When ScAgSn (space group F4̄3m) is calculated with PET-OMAD-S (machine-learned potential), the isotropic aggregate VP is 4.295 km s⁻¹, the transverse elastic wave velocity in the polycrystal is 2.247 km s⁻¹ and the elastic Debye temperature θD is 266.8 K.
We ran PBEsol on GaAlN₂ (space group R3m) ((0001) in-plane biaxial strain of +0.8%) and found that its isotropic aggregate VP is 8.440 km s⁻¹, its transverse elastic wave velocity in the polycrystal is 4.868 km s⁻¹ and its elastic Debye temperature θD is 721.7 K.
We ran PBEsol on zincblende mercuric selenide (space group F4̄3m) (at 6 GPa) and found that its isotropic aggregate VP is 3.243 km s⁻¹, its transverse elastic wave velocity in the polycrystal is 1.026 km s⁻¹ and its elastic Debye temperature θD is 116.7 K. Experiment gives HgSe (zinc blende, F-43m) at ambient pressure a Debye temperature of 152 K (from elastic constants).
We ran PET-OMAD-S (machine-learned potential) on NiAsS (space group P213) and found that its isotropic aggregate VP is 5.755 km s⁻¹, its transverse elastic wave velocity in the polycrystal is 3.230 km s⁻¹ and its elastic Debye temperature θD is 436.2 K.
We ran PBE on rocksalt sodium fluoride (space group Fm3̄m) and found that its isotropic aggregate VP is 5.623 km s⁻¹, its transverse elastic wave velocity in the polycrystal is 3.323 km s⁻¹ and its elastic Debye temperature θD is 464.8 K. In the lab, it shows a longitudinal speed of sound of 5.67 km/s (298 K), a transverse speed of sound of 3.323 km/s (NaCl structure, polycrystal, derived from elastic constants and density, VRH average) and a Debye temperature of 492 K (NaCl structure, 298 K, from elastic constants).
We ran PET-OMAD-S (machine-learned potential) on VZn₃ (space group Pm3̄m) and found that its isotropic aggregate VP is 5.379 km s⁻¹, its transverse elastic wave velocity in the polycrystal is 2.978 km s⁻¹ and its elastic Debye temperature θD is 417.1 K.
We ran PET-OMAD-S (machine-learned potential) on B₄AsN₃ (space group P4̄3m) and found that its isotropic aggregate VP is 11.17 km s⁻¹, its transverse elastic wave velocity in the polycrystal is 6.910 km s⁻¹ and its elastic Debye temperature θD is 1149 K.
We ran LDA on zinc telluride (ZnTe) and found that its isotropic aggregate VP is 3.918 km s⁻¹, its transverse elastic wave velocity in the polycrystal is 2.110 km s⁻¹ and its elastic Debye temperature θD is 233.5 K. Experiment gives it a longitudinal speed of sound of 3.8 km/s (298 K) and a Debye temperature of 223 K (zincblende, from elastic constants, low-temperature limit).
When palladium (Pd) is calculated with PBEsol, the isotropic aggregate VP is 4.741 km s⁻¹, the transverse elastic wave velocity in the polycrystal is 2.052 km s⁻¹ and the elastic Debye temperature θD is 282.9 K. Measurements on it find a longitudinal speed of sound of 4540 m/s (fcc, 293 K), a transverse speed of sound of 2.005 km/s (cubic, 0 K) and a Debye temperature of 275 K (from elastic constants, elastic constants extrapolated to 0 K).
When w-boron nitride (strained +4.5% in shear between [11̄00] and [0001]) is calculated with PBEsol, the isotropic aggregate VP is 16.06 km s⁻¹, the transverse elastic wave velocity in the polycrystal is 10.54 km s⁻¹ and the elastic Debye temperature θD is 1904 K. In experiments on unstrained BN (w-BN (wurtzite), P63mc), the Debye temperature is 1460 K. In experiments on unstrained BN (wurtzite, P63mc), the longitudinal speed of sound is 16000 m/s (orientational average, inelastic X-ray scattering) and the transverse speed of sound is 11450 m/s (orientational average, inelastic X-ray scattering).
We ran PET-OMAD-S (machine-learned potential) on B1 lithium chloride (at 7.5 GPa) and found that its isotropic aggregate VP is 6.623 km s⁻¹, its transverse elastic wave velocity in the polycrystal is 3.586 km s⁻¹ and its elastic Debye temperature θD is 494.7 K. As measured, LiCl (Fm-3m) at ambient pressure has a Debye temperature of 422 K (calorimetric, low-temperature limit). As measured, LiCl (rock salt, Fm-3m) at ambient pressure has a longitudinal speed of sound of 5.256 km/s (295 K, Hill average of single-crystal constants, ultrasonic pulse) and a transverse speed of sound of 3.108 km/s (300 K, Hill average of single-crystal constants, ultrasonic pulse).
We ran PBEsol on TiSiC₂ (space group R3m) (uniaxial strain ∥ [11̄00]: +2%) and found that its isotropic aggregate VP is 8.755 km s⁻¹, its transverse elastic wave velocity in the polycrystal is 4.361 km s⁻¹ and its elastic Debye temperature θD is 641.7 K.
We ran PBEsol on Si₇Ge (space group P4̄3m) and found that its isotropic aggregate VP is 7.889 km s⁻¹, its transverse elastic wave velocity in the polycrystal is 4.683 km s⁻¹ and its elastic Debye temperature θD is 565.8 K.
We ran PET-OMAD-S (machine-learned potential) on niobium iron antimonide half-Heusler and found that its isotropic aggregate VP is 5.314 km s⁻¹, its transverse elastic wave velocity in the polycrystal is 2.846 km s⁻¹ and its elastic Debye temperature θD is 367.7 K. In the lab, it shows a Debye temperature of 375 K (polycrystal, calorimetric, C/T vs T² fit below 11 K).
When NaCl-type sodium hydride (at 6 GPa) is calculated with PET-OMAD-S (machine-learned potential), the isotropic aggregate VP is 6.369 km s⁻¹, the transverse elastic wave velocity in the polycrystal is 3.631 km s⁻¹ and the elastic Debye temperature θD is 534.4 K.
When TaV (space group Pm3̄m) is calculated with PBEsol, the isotropic aggregate VP is 4.634 km s⁻¹, the transverse elastic wave velocity in the polycrystal is 2.017 km s⁻¹ and the elastic Debye temperature θD is 272.8 K. As measured, Ta0.5V0.5 (alloy, Im-3m) has a Debye temperature of 273 K (calorimetric, low-temperature specific heat).
We ran PET-OMAD-S (machine-learned potential) on B1 lead(II) selenide (at 6 GPa) and found that its isotropic aggregate VP is 3.467 km s⁻¹, its transverse elastic wave velocity in the polycrystal is 1.659 km s⁻¹ and its elastic Debye temperature θD is 188.1 K. Experimentally, PbSe (Fm-3m) at ambient pressure has a longitudinal speed of sound of 3200 m/s (300 K, ultrasonic pulse-echo) and a transverse speed of sound of 1750 m/s (300 K, ultrasonic pulse-echo). Experimentally, PbSe (rock salt, Fm-3m) at ambient pressure has a Debye temperature of 153 K (ceramic, calorimetric, low-temperature heat capacity).
We ran PBEsol on zinc-blende AlAs (space group F-43m) (+3% uniaxial strain along [001]) and found that its isotropic aggregate VP is 5.757 km s⁻¹, its transverse elastic wave velocity in the polycrystal is 3.272 km s⁻¹ and its elastic Debye temperature θD is 380.0 K. As measured, unstrained AlAs (F-43m) has a longitudinal speed of sound of 5.7 km/s (approximate, derived from GaAs/AlAs superlattice line frequencies with elastic model, along growth axis, Raman folded acoustic phonons). As measured, unstrained AlAs (sphalerite, F-43m) has a Debye temperature of 417 K.
We ran PBEsol on Na₂In₂SeS₃ (space group Cm) and found that its isotropic aggregate VP is 4.477 km s⁻¹, its transverse elastic wave velocity in the polycrystal is 2.585 km s⁻¹ and its elastic Debye temperature θD is 307.4 K.
When indium(III) arsenide (InAs) is calculated with PET-OMAD-S (machine-learned potential), the isotropic aggregate VP is 4.003 km s⁻¹, the transverse elastic wave velocity in the polycrystal is 2.172 km s⁻¹ and the elastic Debye temperature θD is 236.9 K. As measured, InAs (F-43m) has a longitudinal speed of sound of 4.35 km/s, a transverse speed of sound of 2.35 km/s and a Debye temperature of 249 K (sphalerite).
We ran PBEsol on MgZnO₂ (space group P6̄m2) (uniaxial strain ∥ [11̄00]: +2%) and found that its isotropic aggregate VP is 6.827 km s⁻¹, its transverse elastic wave velocity in the polycrystal is 3.394 km s⁻¹ and its elastic Debye temperature θD is 506.6 K.
When LiH (space group Fm-3m) is calculated with PET-OMAD-S (machine-learned potential), the isotropic aggregate VP is 10.17 km s⁻¹, the transverse elastic wave velocity in the polycrystal is 6.667 km s⁻¹ and the elastic Debye temperature θD is 1096 K. When it is measured, the longitudinal speed of sound is 10.05 km/s (polycrystal, 298 K, 7Li isotope, ultrasound), the transverse speed of sound is 6.7 km/s (polycrystal, 298 K, 7Li isotope, shock waves) and the Debye temperature is 1135 K (from elastic constants, from ultrasonic elastic constants).
We ran PBEsol on B3N2P (space group I-4m2) (-2% biaxial strain in the (100) plane) and found that its isotropic aggregate VP is 13.90 km s⁻¹, its transverse elastic wave velocity in the polycrystal is 8.803 km s⁻¹ and its elastic Debye temperature θD is 1483 K.
When zinc(II) selenide (ZnSe) (at 3 GPa) is calculated with PET-OMAD-S (machine-learned potential), the isotropic aggregate VP is 4.484 km s⁻¹, the transverse elastic wave velocity in the polycrystal is 2.227 km s⁻¹ and the elastic Debye temperature θD is 267.9 K. In the lab, ZnSe (F-43m) at ambient pressure shows a longitudinal speed of sound of 4.37 km/s, a transverse speed of sound of 2.46 km/s and a Debye temperature of 273 K (from elastic constants, from measured elastic constants).
We ran r2SCAN on VNbC (space group P3m1) (with the lattice vectors of TaNbC) and found that its isotropic aggregate VP is 6.126 km s⁻¹, its transverse elastic wave velocity in the polycrystal is 3.550 km s⁻¹ and its elastic Debye temperature θD is 487.1 K.
When Pb (space group Fm-3m) is calculated with PBE, the isotropic aggregate VP is 2.223 km s⁻¹, the transverse elastic wave velocity in the polycrystal is 0.977 km s⁻¹ and the elastic Debye temperature θD is 103.5 K. Measurements on it find a longitudinal speed of sound of 1.96 km/s (bulk material), a transverse speed of sound of 690 m/s, or 0.69 km/s (polycrystal, 293 K, isotropic, unbounded solid) and a Debye temperature of 105 K (fcc).
When NaCl-type scandium antimonide is calculated with PET-OMat-S (machine-learned potential), the isotropic aggregate VP is 4.430 km s⁻¹, the transverse elastic wave velocity in the polycrystal is 2.422 km s⁻¹ and the elastic Debye temperature θD is 272.9 K.
When Li2ZrN2 (space group P-3m1) (+0.8% biaxial strain in the (0001) plane) is calculated with PBEsol, the isotropic aggregate VP is 8.147 km s⁻¹, the transverse elastic wave velocity in the polycrystal is 5.164 km s⁻¹ and the elastic Debye temperature θD is 782.7 K.
When rocksalt sodium bromide is calculated with PBEsol, the isotropic aggregate VP is 3.458 km s⁻¹, the transverse elastic wave velocity in the polycrystal is 1.958 km s⁻¹ and the elastic Debye temperature θD is 218.9 K. In experiments on it, the longitudinal speed of sound is 3.33 km/s (rock salt, 300 K, Hill average of single-crystal elastic constants, ultrasonic pulse), the transverse speed of sound is 1.885 km/s (298 K) and the Debye temperature is 224 K (NaCl structure, 298 K, from elastic constants).
We ran PBEsol on half-Heusler YNiBi and found that its isotropic aggregate VP is 4.253 km s⁻¹, its transverse elastic wave velocity in the polycrystal is 2.467 km s⁻¹ and its elastic Debye temperature θD is 292.1 K.
We ran PBEsol on antifluorite magnesium silicide and found that its isotropic aggregate VP is 7.669 km s⁻¹, its transverse elastic wave velocity in the polycrystal is 4.819 km s⁻¹ and its elastic Debye temperature θD is 571.8 K. Measurements on Mg2Si (Fm-3m) find a Debye temperature of 450 K (300 K).
We ran PBEsol on AlSb (space group F-43m) (-3% biaxial strain in the (110) plane) and found that its isotropic aggregate VP is 4.805 km s⁻¹, its transverse elastic wave velocity in the polycrystal is 2.571 km s⁻¹ and its elastic Debye temperature θD is 281.4 K. Experimentally, unstrained AlSb (F-43m) has a longitudinal speed of sound of 4.91 km/s and a transverse speed of sound of 2.84 km/s. Experimentally, unstrained AlSb (zincblende, F-43m) has a Debye temperature of 292 K (300 K).